- HfGeSi$_4$N$_8$ (Pm, monoclinic): GFN1-xTB (tight binding) bulk elastic modulus 126 GPa
- Ti$_2$Mo$_2$CN (I-4m2, tetragonal): DFT (PBE) bulk elastic modulus 191 GPa
- Ga$_2$AlAs$_2$N (Pm, monoclinic): PET-OMat-S (machine-learned potential) bulk elastic modulus 81 GPa
- CsRb3Cl2Br2 (I4/mmm): PET-OMAD-S (machine-learned potential) bulk elastic modulus 14 GPa
- FeCoNi (Imm2, orthorhombic): EAM (force field) bulk elastic modulus 155 GPa [experimental value: FeCoNi (alloy, Fm-3m): bulk modulus 177 GPa (from single-crystal sound velocities)]
- K$_2$PbSiTe$_4$ (C2/m, monoclinic): DFT (PBE) bulk elastic modulus 25 GPa
- ScAl3Ga4S12 (R3): PET-OMat-S (machine-learned potential) bulk elastic modulus 86 GPa
- Co$_3$Au (Pm-3m, cubic): MACE-MPA-0 (machine-learned potential) bulk elastic modulus 180 GPa
- zinc-blende indium(III) phosphide (F-43m, cubic): PET-MAD-S 1.6+D3(BJ) (machine-learned potential) bulk elastic modulus 67 GPa [experimental value: bulk modulus 71 GPa (cubic)]
- Mg3CdO4 (P-43m): SevenNet-l3i5+D3(BJ) (machine-learned potential) bulk elastic modulus 113 GPa
- Ta$_2$NbAl$_9$ (C2/m, monoclinic): PET-OMat-S (machine-learned potential) bulk elastic modulus 128 GPa
- VSiC$_2$ (P3m1, trigonal): DFT (PBEsol) bulk elastic modulus 216 GPa